Computed values

Q: What does SCAN+rVV10 give for Ca2 Cu1 Pd2 in Immm?
A: The density of states within about 0.2 eV of the Fermi energy is 0.315 states/eV per atom.

Q: What does PET-OMat-S (machine-learned potential) give for LaAuS2 in Pnnm?
A: The E_f is -1.42 eV atom⁻¹.

Task: estimate the r²SCAN result for Ag2 La1 Si2 Sr1 in P-3m1.
Answer: density of states within about 0.2 eV of the Fermi energy 0.416 states/eV per atom

Q: What does r²SCAN give for MgPt2In in P4/mmm?
A: The density of states within about 0.2 eV of the Fermi energy is 0.254 states/eV per atom, the c11 is 157.7 GPa, the c12 is 161.1 GPa, the c13 is 109.4 GPa, the c33 is 260.8 GPa and the c44 is 68.62 GPa.

Q: What does DD-RSH-CAM give for Ba2 O6 Ta1 Y1 in C2/m (constrained to the Ba2LaTaO6 lattice)?
A: The computed minimum direct band gap is 6.056 eV.
When unstrained Ba2 O6 Ta1 Y1 (Fm-3m) is measured, the band gap is 4.6 eV (powder, diffuse reflectance).

Q: What does rSCAN give for Co3GeAl2 in P4/mmm?
A: The density of states within about 0.2 eV of the Fermi energy is 0.343 states/eV per atom, the spin polarisation of the electronic states near the Fermi level is 50.73 % and the maximum atom-resolved spin moment is 0.717 Bohr magnetons.

Task: estimate the LDA result for Bi3 O2 Sb1 Te4 in Cm (constrained to the Bi3SbO2Se4 lattice).
Answer: computed E_gap 0.45 eV

Q: What does PBEsol give for ordered Sn0.75Ge0.25S2 in P1?
A: The one-third of the trace of the high-frequency dielectric tensor is 6.212 and the zero-frequency electronic refractive index (directional average) is 2.492.

Task: estimate the PET-OMat-S (machine-learned potential) result for BaCu3O4 in Cmmm (+1% biaxial strain in the (010) plane).
Answer: average volume per atom 15.8 A^3/atom
Measurements on unstrained BaCu3O4 (Cmmm) find a volume of 14.80 Å³/atom (diffraction).

Q: What does HSE06 give for ordered TiIn0.5Ga0.5 in P4/mmm (remark: without LO-TO splitting)?
A: The highest-frequency Γ mode without LO–TO splitting is 261 cm-1.

Task: estimate the revTPSS result for Bi1 P1 S1 Te2 in P2/m (remark: doubtful: it includes the strain energy of another functional's geometry).
Answer: E_f -0.04 eV atom⁻¹

Q: What does PBEsol give for Au2 Ir2 Ni1 in R-3m?
A: The density of states within about 0.2 eV of the Fermi energy is 1.025 states/eV per atom, the VRH shear modulus G is 94.82 GPa, the E_VRH is 252.3 GPa, the c11 is 418.0 GPa, the c12 is 188.9 GPa and the c13 is 164.4 GPa.

Task: estimate the EAM (force field) result for Cu1 Mo2 Ti1 in F-43m.
Answer: minimum optical phonon frequency ω_min at the Γ point (imaginary modes negative) 194.6 cm-1

Q: What does PBEsol give for Au1 Cs1 Te3 in C2/c (remark: doubtful: the gap is so narrow that the bands may be inverted)?
A: The directionally averaged hole effective mass (harmonic mean) is 0.470 m_0.

Task: estimate the MACE-MPA-0 (machine-learned potential) result for Y6Pd2LiZn3 in I4mm (remark: without LO-TO splitting).
Answer: highest-frequency Γ mode without LO–TO splitting 292 cm-1

Task: estimate the r²SCAN result for ordered Mg0.25Cd0.5Zn0.25S in R3m.
Answer: average electron effective mass 0.20 m_0